compound, space group, case, observed, theory, remark, result
cubic BaLu2O4, "Fd-3m, cubic", -, -, r²SCAN, -, static relative permittivity 15.7
monoclinic K3La3S3Te2Se, "Cm, monoclinic", -, -, r²SCAN, without LO-TO splitting, top zone-centre optical mode 214 1/cm
monoclinic SrOF, "C2/m, monoclinic", in the unit cell of CaOF, -, r²SCAN, -, lowest zone-centre optic mode frequency (negative when imaginary) 30.95 1/cm; ε_∞ (isotropic average) 2.678; polarization-averaged long-wavelength refractive index 1.636
monoclinic BaCu2SnS2Se2, "C2, monoclinic", -, BaCu2SnS2Se2 (P31): band gap 1.63 eV, LDA, -, theoretical bandgap energy 0.66 eV
monoclinic GaAlIn2N4, "Pc, monoclinic", -, -, GGA-PBEsol, -, cell volume per atom 13.0 Å³/atom
monoclinic Ca2LaNbO6, "C2/m, monoclinic", -, -, HSE, -, theoretical bandgap energy 4.48 eV
rhombohedral thallous nitrate, "R3m, rhombohedral", -, -, r²SCAN, doubtful: it relaxed to a cell whose proportions differ from the given one's by over 8%, harmonic mean of the directional hole effective masses 3.654 m_0
LaPtSiN, P4/nmm, -, -, PET-OMat-S (machine-learned potential), -, lowest zone-centre optic mode frequency (negative when imaginary) 58.20 1/cm
monoclinic Cs2WO2S2, "C2/c, monoclinic", -0.75% isotropic strain within the (001) plane, -, GGA-PBEsol, -, elastic strain energy 0.276 meV per atom; mean biaxial stress (tension positive) -0.202 GPa
BeCd3Se4, I-42m, -, -, GGA-PBEsol, -, harmonic mean of the directional hole effective masses 0.232 m_0; Hill shear modulus 21.12 GPa; Young's modulus E in the Hill approximation 56.49 GPa; second-order elastic constant C11 76.19 GPa; second-order elastic constant C12 49.00 GPa
In2PbGeTe2, Cm, +1% biaxial strain in the (001) plane, -, rVV10, without LO-TO splitting, top zone-centre optical mode 201 1/cm
epsilon-Ti2N, P42/mnm, -, -, HSE, -, electronic density of states near the Fermi level (within about 0.2 eV) 0.315 states/eV per atom
2H-CuAlO2, P63/mmc, +1% biaxial strain in the (11-20) plane, "unstrained CuAlO2 (delafossite, R-3m): highest zone-centre phonon 767 cm⁻¹ (powder, Raman spectroscopy)", r²SCAN, without LO-TO splitting, top zone-centre optical mode 849 1/cm
tetragonal Au2AgZn, "P4/mmm, tetragonal", at 6 gigapascals, -, PET-MAD-S 1.6 (machine-learned potential), -, lowest zone-centre optic mode frequency (negative when imaginary) 65.66 1/cm
hexagonal Ba2CaCl6, "P-62m, hexagonal", -, -, LDA, -, ε_∞ (isotropic average) 3.481; polarization-averaged long-wavelength refractive index 1.866; birefringence (n_e − n_o) -0.032
tetragonal MgHfSb, "P4/nmm, tetragonal", -, -, rSCAN, -, electronic density of states near the Fermi level (within about 0.2 eV) 0.295 states/eV per atom